Simulation summary

Crystal; Symmetry; Case; experiment; Theory; Remark; Result
Ag2CaS4Si; #23; -; -; optB86b-vdW; -; volume per atom 21 Å³ per atom
HgKNaTe2; #119; -; -; WC; -; "C13 13.36 GPa; C33 42.64 GPa; C44 3.52 GPa; Poisson's ratio (Hill) 0.346"
BaBi2Hf; #166; -; -; HSE06; -; "C13 35.94 GPa; C33 81.25 GPa; C44 38.98 GPa; Poisson's ratio (Hill) 0.266; longitudinal sound velocity v_l (polycrystalline) 3.048 km/s; polycrystalline transverse sound velocity 1.720 km/s"
MoRhTaV; #216; -; -; HSE06; -; volume per atom 15 Å³ per atom
As3B2Ga4Sb3; #156; -; -; PBEsol; -; "C44 34.86 GPa; Poisson's ratio (Hill) 0.290; empirically estimated Vickers hardness 4.909 GPa; longitudinal sound velocity v_l (polycrystalline) 4.464 km/s; polycrystalline transverse sound velocity 2.429 km/s; Debye temperature derived from elastic moduli 286.3 K"
In2O3; Pbcn; +3% biaxial strain in the (010) plane; -; HSE06; -; lowest zone-centre optic mode frequency (negative when imaginary) 93.62 cm^-1
CsF5K4; #12; -; -; HSE06+BSE; -; "binding energy E_b of the lowest-energy direct exciton 1.414 eV; energy of the lowest optically active exciton 6.505 eV; refractive index at 589 nm including excitonic effects 1.487"
Ga2In2P3Sb; #38; -; -; r2SCAN+SOC; -; theoretical energy gap 0.0 eV
body-centered cubic elemental tantalum; -; under uniaxial strain of +1.2% in the [111] direction; unstrained Ta (Im-3m): volume = 18.06 Å³/atom (diffraction); r2SCAN+SOC; -; volume per atom 18 Å³ per atom
Fe2MnNi3; #10; -; -; PBEsol; -; volume per atom 11 Å³ per atom
GeSr4Te5; #139; in the Sr4SnTe5 lattice; -; r2SCAN; -; "⟨d_NN⟩ 3.250 Å; ⟨d_NN⟩ (Ge site, 6-fold coordination) 3.265 Å"
AlSbSe3; #12; -; -; r2SCAN+D3(BJ); -; volume per atom 28 Å³ per atom
zinc-blende cadmium monosulfide; -; under uniaxial strain of +2% in the [110] direction; "unstrained CdS (P63mc): hole mobility = 0.005 m²/(V s) (300 K, pure); unstrained CdS (sphalerite, F-43m): electron mobility = 20 cm²/(V s)"; PBEsol on HSE06 bands + spin-orbit coupling; -; "direction-averaged μ_e at 300 K 407.5 cm2/V·s; longitudinal electron mobility (parallel to stress, 300 K) 418.0 cm2/V·s; μ_n (⊥ stress, avg., 300 K) 402.2 cm2/V·s; μ_p at 300 K (isotropic average) 33.66 cm2/V·s; μ_h along the stress axis at 300 K 27.36 cm2/V·s; average hole mobility perpendicular to the stress at 300 K 36.81 cm2/V·s"
AlIn2N4Sc; #12; -; -; optB88-vdW; -; theoretical direct gap E_g,dir 1.875 eV
Ag2CdGeS3Se; #8; -; -; HSE06; -; ⟨d_NN⟩ (Ag site, 4-fold coordination) 2.585 Å
ε-Ag3Sn; #59; under uniaxial strain of +1.5% in the [010] direction; unstrained Ag3Sn (Pmmn): band gap = 0 eV (a metal, no gap); rev-vdW-DF2; -; theoretical energy gap 0.0 eV
GaKSe2; #122; -; -; PBEsol; -; heat of formation -0.9 eV per atom
In6LuO2Sc; #225; -; -; HSEsol; -; theoretical energy gap 0.0 eV
MgRh2Ta; #225; -; -; SG4; without LO-TO splitting; highest optical phonon frequency at Γ 320 cm^-1
AsIO2Pb; #63; -; -; r2SCAN; -; "orientationally averaged electronic relative permittivity ε_r,∞ 6.023; long-wavelength refractive index n_∞ averaged over polarisation directions 2.454"
Ca2AlTaO6; R-3; -; -; r2SCAN+D3(BJ)-ATM; -; electron effective mass 1.31 m_e
1T-SiTe2; P-3m1; +2% uniaxial strain along [11-20], other dimensions held; -; optB88-vdW; -; theoretical energy gap 0.0 eV
CdHfScZn; #99; -; -; HISS; -; "density of electronic states g(E) within roughly 0.2 eV on either side of the Fermi level 0.491 states/eV per atom; average v_F 4.171 10⁵ m/s"
GePd2SiTi2; #160; biaxially strained by +2.4% in the (0001) plane; -; HSEsol; -; theoretical energy gap 0.8 eV
Sc4GaAs5; Imm2; -; -; optB88-vdW; doubtful: it includes the strain energy of another functional's geometry; heat of formation -0.8 eV per atom
C3IN; #11; -; -; LDA+SOC; -; volume per atom 19 Å³ per atom
LiBiF6; P312; -; -; vdW-DF3-opt1; -; heat of formation -2.3 eV per atom
CdCu2Zn4; #139; -; -; WC; -; density of electronic states g(E) within roughly 0.2 eV on either side of the Fermi level 0.294 states/eV per atom
Al2As4MgSn; #121; -; -; PBEsol; -; volume per atom 25 Å³ per atom
NbFeCoSi; F-43m; -; -; r2SCAN+rVV10; -; heat of formation -0.4 eV per atom
gallium orthovanadate; #13; -; -; PBEsol; -; volume per atom 10 Å³ per atom
Al3PAs2; P3m1; at 3 GPa; -; r2SCAN; without LO-TO splitting; highest optical phonon frequency at Γ 453 cm^-1